At the DFT (r2SCAN) level, Ti₃Ge₃Sb₂As (P4/nmm) shows a formation energy per atom of -0.48 eV per atom. According to DFT (r2SCAN), Sc2Co3Ga (P-3m1) has a largest local moment of 1.10 μ_B, a magnetization of 0.00 T, an abs((N_↑ − N_↓)/(N_↑ + N_↓)) at E_F of 0.00 % and an energy by which FM order is favored over the best competing order of -53 meV per magnetic atom. At the DFT (r2SCAN) level, the In₂GaN₃ (33-1) surface (Cm) shows a surface formation energy of 1.63 J/m^2. According to DFT (r2SCAN), the (101) surface of TiV4MnRu2 (P4/mmm) has a surface formation energy of 2.91 J/m^2. At the DFT (r2SCAN) level, Sr₃AcAl₈ (Pmma) (remark: the magnetic order is undecided) shows a net spin moment of 0.07 μ_B/atom. At the DFT (r2SCAN) level, CsZr3Se6 (Cm) shows an atomic volume of 33.9 Å³/atom. According to DFT (r2SCAN), alpha-YSF (P4/nmm) has an atomic volume of 16.2 Å³/atom. Experiment gives YSF (P63/mmc) a volume of 19.75 Å³/atom (diffraction). At the DFT (r2SCAN) level, the Cu₂GaS₃ (30-1) surface (Cc) (remark: on the second side of (30−1), nearest to Ga and S) shows a r2SCAN H₂O* dissociation barrier of 0.74 eV, a H₂O dissociation TS energy (r2SCAN) of -0.24 eV and a r2SCAN dissociative adsorption energy of H₂O (adjacent fragments) of -0.30 eV. At the DFT (r2SCAN) level, Ti₃CuAu₂ (P4/nmm) shows a density ρ of 10.44 g/cm^3, a formation energy ΔE_cp relative to the most competing phases of 10 meV atom⁻¹, an atomization energy per atom of 4.50 eV per atom and an electronic density of states at the Fermi level N(E_F) of 0.50 per eV per atom. According to r2SCAN+U, the calcite-type CrBO₃ (10-14) surface has an E_vac − E_VBM of 6.68 eV. According to DFT (r2SCAN), NaPd₃Ge₂ (Imma) has a calculated E_g of 0.00 eV. At the r2SCAN+rVV10 level, Zn₃InAl₅Se₁₂ (C2) shows a formation energy per atom of -0.91 eV per atom. At the DFT (r2SCAN) level, Ni₄CuGa₃ (Im-3m) shows a density ρ of 9.06 g/cm^3, a formation energy ΔE_cp relative to the most competing phases of 35 meV atom⁻¹, an atomization energy per atom of 4.18 eV per atom and an electronic density of states at the Fermi level N(E_F) of 0.52 per eV per atom. At the DFT (r2SCAN) level, the (10-12) surface of V4SiC3 (P63/mmc) shows a workfunction of 3.89 eV. At the DFT (r2SCAN) level, the Ni₃Os₂Al₆ (112) surface (Immm) (spin-unpolarized) shows a workfunction of 4.59 eV. According to r2SCAN+rVV10, TcAs₂₃Te₂₄Se₂₄ (P1) has an atomic volume of 28.6 Å³/atom. At the DFT (r2SCAN) level, La2Pd2Al (Immm) shows a net spin moment of 0.00 μ_B/atom. At the DFT (r2SCAN) level, the SnNbO₄ (20-1) surface (Cm) (remark: may be polar) shows a surface formation energy of 0.75 J/m^2. According to DFT (r2SCAN), CsOs₁₆Si₁₄Sb₂ (P4/mmm) has a modulus of elasticity in shear of 78 GPa and a Young modulus of 195 GPa. At the an estimate of Ce³⁺'s light (PBEsol ΔSCF and a learned potential's force constants, scaled to measurement) level, CaZn(CO3)2 (P-421m) shows a predicted energy of the 5d–4f luminescence of Ce³⁺ of 3.07 eV. At the DFT-PBEsol level, the Ti₂WNi (311) surface (Fm-3m) (spin-unpolarized) shows a surface formation energy of 2.76 J/m^2. At the r2SCAN+U level, the CaV₇O₈ (001) surface (C2/m) (on: cation) shows a ΔE_ads(CO) at a metal/metalloid cation site of -1.34 eV, a ΔE_ads(H₂O) at a metal/metalloid cation site of -0.71 eV and a ΔΔE_ads(CO − H₂O) at a metal/metalloid ion site of -0.63 eV. At the DFT-PBEsol level, ZrTaIr₂SnSb (P-4m2) shows a formation energy per atom of -0.72 eV per atom. According to DFT (r2SCAN), Sr7O(AsO4)4 (R-3m) has a density ρ of 4.44 g/cm^3, a formation energy ΔE_cp relative to the most competing phases of 76 meV atom⁻¹ and an atomization energy per atom of 5.06 eV per atom. According to hybrid DFT (HSE06), Y₄Mg₄ON₂Se₅BrF (P-1) has a calculated E_g of 3.55 eV. According to DFT (r2SCAN), Ti₈N₇ (P-1) has an atomic volume of 10.1 Å³/atom. At the r2SCAN+rVV10 level, CuHg₃Be₃AlTe₈ (P-4) shows a density ρ of 6.55 g/cm^3, a formation energy ΔE_cp relative to the most competing phases of 12 meV atom⁻¹ and an atomization energy per atom of 2.93 eV per atom. At the r2SCAN+rVV10 level, RbAg₂AsS₄ (P3₁21) shows a formation energy per atom of -0.47 eV per atom. At the hybrid DFT (HSE06) level, CaAl₂As₂ (P6₃/mmc) shows a calculated minimum direct energy gap of 1.83 eV and a bandgap calculated with spin–orbit coupling (SOC) of 0.78 eV. At the DFT (r2SCAN) level, the (20-1) surface of Nb3Si5As (C2) (remark: on (20−1), next to Nb and Si) shows a r2SCAN H₂* dissociation barrier of 0.37 eV, a H₂ dissociation TS energy (r2SCAN) of -0.15 eV and a r2SCAN dissociative adsorption energy of H₂ (adjacent fragments) of -0.31 eV. According to DFT (r2SCAN), CsTi₄O₈ (C2/m) has an atomic volume of 15.1 Å³/atom. At the r2SCAN+rVV10 level, Y₈Ge₅Sb (I-4) shows an atomic volume of 25.0 Å³/atom.